Calculated properties

We ran BEEF-vdW on ZnPt2IrSc4 (space group R-3m, no. 166) and found that its volume is 18.0 Å³/atom.

We ran HSE on U2RbKO6 (space group Fm-3m, no. 225) (+1% uniaxial strain along [111]) and found that its net magnetic moment is 0.20 μB/atom.

When PtVSe3Te (space group C2/m, no. 12) is calculated with GGA-PBEsol, the net magnetic moment is 0.22 μB/atom.

We ran PET-OMat-S (machine-learned potential) on Pt8Co2Mn (space group C2/m, no. 12) (-1% biaxial strain in the (100) plane) and found that its volume is 14.6 Å³/atom.

When 2H-niobium diselenide (space group P6_3/mmc, no. 194) (+4.5% uniaxial strain along [1-100]) is calculated with rVV10, the density of states within about 0.2 eV of the Fermi level is 1.027 states/eV per atom, the energy relative to the unstrained cell is 15.36 meV/atom and the uniaxial stress, positive in tension is 4.863 GPa.

When InCsSe2 (space group C2/c, no. 15) is calculated with GGA-PBEsol, the hole mass (harmonic mean over directions) is 1.097 m_e.

When Au4BaSb2 (space group R-3m, no. 166) is calculated with v2-sregTM, the density of states within about 0.2 eV of the Fermi level is 0.242 states/eV per atom.

When Al5N2As3 (space group R3m) is calculated with PET-OMat-S (machine-learned potential), the shear modulus (Hill average) is 33.51 GPa, the Young's modulus (Hill average) is 88.95 GPa, the elastic constant C11 is 116.0 GPa, the elastic constant C12 is 65.87 GPa, the elastic constant C13 is 55.51 GPa and the elastic constant C33 is 202.5 GPa.

We ran PET-OMat-S (machine-learned potential) on NiMnCo2Fe6 (space group P4mm, no. 99) (P4mm order with 14% unlike pairs) and found that its volume is 11.4 Å³/atom.

When Na4C4P3N (space group Pmm2, no. 25) is calculated with HSE, the volume is 20.9 Å³/atom.

When Ga7P2As4Sb (space group R3m) (at 4 GPa) is calculated with PET-OMat-S (machine-learned potential), the volume is 22.4 Å³/atom.

When CrRbSe2O8 (space group P-3, no. 147) is calculated with GGA-PBEsol (remark: doubtful), the mean electron effective mass is 2.81 m_e.

We ran r²SCAN on IrZrLiSi (space group F-43m, no. 216) and found that its mean electron effective mass is 0.44 m_e.

We ran GFN1-xTB (tight binding) on W7Ta (space group P4/mmm, no. 123) and found that its volume is 16.6 Å³/atom.

We ran LAK on SnPb4S3Se2 (space group I4/mmm, no. 139) (+3.6% biaxial strain in the (110) plane) and found that its theoretical smallest direct gap is 0.780 eV.

We ran GGA-PBEsol on AlCuCo (space group Imma, no. 74) (remark: doubtful) and found that its largest spin moment on one atom is 1.240 μB.

We ran DFT-LDA on SnCuNi3Ca2Si (space group P3m1, no. 156) and found that its volume is 17.6 Å³/atom.

When ZnWO4 (space group P2/c) (at 5 GPa) is calculated with HSE, the lattice constant a is 4.655 Å, the lattice constant b is 5.670 Å, the lattice constant c is 4.897 Å, the density is 8.048 g/cm³, the mean distance to the nearest neighbour is 1.862 Å and the shortest distance from Zn to its first shell of neighbours is 2.024 Å. Experiment gives ZnWO4 (sanmartinite, P2/c) at ambient pressure a density of 7.872 g/cm³ (X-ray density). Experiment gives ZnWO4 (wolframite, P2/c) a = 4.68, b = 5.712, c = 4.933 Å (powder x-ray diffraction, on the paper's own axes).

We ran DFT-LDA on Mo10B4AsP (space group I422, no. 97) (+2% uniaxial strain along [100]) and found that its theoretical band gap is 0.00 eV.

When Ir2CoMoTa2Si3 (space group Amm2, no. 38) is calculated with r²SCAN-L, the density of states within about 0.2 eV of the Fermi level is 0.790 states/eV per atom.

When NiPdFe (space group Cmcm, no. 63) is calculated with r²SCAN, the density of states within about 0.2 eV of the Fermi level is 0.619 states/eV per atom, the spin polarisation near the Fermi level is -54.05 % and the largest spin moment on one atom is 3.086 μB.

We ran MS-PBEl on NaAlO2 (sodium aluminate) (space group P6_3/mmc, no. 194) and found that its mean electron effective mass is 0.39 m_e.

We ran r²SCAN on TaMnPd6 (space group P4/mmm) and found that its transverse speed of sound in a polycrystal is 2.666 km/s and its elastic Debye temperature is 359.4 K.

We ran TASK on TiMo2Se6 (space group C2/m, no. 12) and found that its density of states within about 0.2 eV of the Fermi level is 0.220 states/eV per atom.

We ran TASK on Ra2SH2 (space group I4/mmm, no. 139) (remark: doubtful) and found that its hole mass (harmonic mean over directions) is 1.892 m_e.

When In2PdMg5 (space group I4/mmm, no. 139) (+1% biaxial strain in the (001) plane, other dimensions held) is calculated with r²SCAN (remark: doubtful), the density of states within about 0.2 eV of the Fermi level is 0.311 states/eV per atom.

When PbCdRb2 (space group Cmcm, no. 63) is calculated with GGA-PBEsol, the volume is 41.4 Å³/atom.

When NiCoPt6Fe4 (space group P4/mmm, no. 123) is calculated with GGA-PBEsol, the volume is 13.2 Å³/atom.

We ran r²SCAN on BaAgGa3 (space group I4mm) and found that its lattice constant a is 4.538 Å, its lattice constant c is 11.17 Å, its density is 6.560 g/cm³, its mean distance to the nearest neighbour is 2.838 Å, its shortest distance from Ga to its first shell of neighbours is 2.676 Å and its longest distance from Ga to its first shell of neighbours is 2.713 Å.

We ran HSE on GeS2 (space group I-42d) (-1.5% uniaxial strain along [001]) and found that its theoretical smallest direct gap is 3.893 eV, its energy relative to the unstrained cell is 0.357 meV/atom and its uniaxial stress, positive in tension is -0.300 GPa.

When ReIr3 (space group P63/mmc) is calculated with LDA (VWN), the theoretical band gap is 0.00 eV.

When In2SnGeP4 (space group Fmm2, no. 42) (+3% biaxial strain in the (001) plane, other dimensions held) is calculated with r²SCAN, the mean distance to the nearest neighbour is 2.477 Å, the shortest distance from Ge to its first shell of neighbours is 2.379 Å and the longest distance from Ge to its first shell of neighbours is 2.397 Å.